SnSi3 [#31] by GGA-PBE (remark: without LO-TO splitting) => highest optical phonon frequency at Γ 471 cm^-1
Hg2ZnS3 [#156] by Stillinger-Weber (force field) (remark: without LO-TO splitting) => highest optical phonon frequency at Γ 445 cm^-1
SnSi5C3Ge3 [#156] by PET-MAD-S 1.6 (machine-learned potential) (remark: without LO-TO splitting) => highest optical phonon frequency at Γ 853 cm^-1
Pt2NI [#115] by MACE-MPA-0 (machine-learned potential) (remark: without LO-TO splitting) => highest optical phonon frequency at Γ 367 cm^-1
C, sheet, -1.6% biaxial strain in its plane by PET-OMat-S (machine-learned potential) (remark: without LO-TO splitting) => highest optical phonon frequency at Γ 1652 cm^-1
tetragonal rutile SnO2, biaxial ε_∥ = -1.2%, (110) plane by GGA-PBE (remark: without LO-TO splitting) => highest optical phonon frequency at Γ 704 cm^-1 [measured: unstrained SnO2 (P42/mnm): highest zone-centre phonon 781 cm⁻¹ (Raman)]
Al4NPSb2 [R3m] by PET-OMat-S (machine-learned potential) (remark: without LO-TO splitting) => highest optical phonon frequency at Γ 661 cm^-1
1T-TaSe2, biaxial ε_∥ = -3%, (0001) plane by LDA (remark: without LO-TO splitting) => highest optical phonon frequency at Γ 283 cm^-1
MgTi2P2Cl2 [Cm] by PET-OMat-S (machine-learned potential) (remark: without LO-TO splitting) => highest optical phonon frequency at Γ 364 cm^-1
TiSiC2 [#160] by optB88-vdW (remark: without LO-TO splitting) => highest optical phonon frequency at Γ 733 cm^-1
MgZnO2 [#166], uniaxial [11-20] strain of -1% by MACE-MPA-0 (machine-learned potential) (remark: without LO-TO splitting) => highest optical phonon frequency at Γ 546 cm^-1
stannite Cu2CdSnSe4 [I-42m] by PET-OMAD-S (machine-learned potential) (remark: without LO-TO splitting) => highest optical phonon frequency at Γ 222 cm^-1
TiS [#194], biaxial ε_∥ = +2.25%, (0001) plane by LDA (remark: without LO-TO splitting) => highest optical phonon frequency at Γ 367 cm^-1
Sc2AlN3 [#164], uniaxial [1-100] strain of +3% by AM05 (remark: without LO-TO splitting) => highest optical phonon frequency at Γ 690 cm^-1
SeTiO4 [#65] by PET-MAD-S 1.6 (machine-learned potential) (remark: without LO-TO splitting) => highest optical phonon frequency at Γ 636 cm^-1
CuIn2 [#164] by PET-MAD-S 1.6 (machine-learned potential) (remark: without LO-TO splitting) => highest optical phonon frequency at Γ 190 cm^-1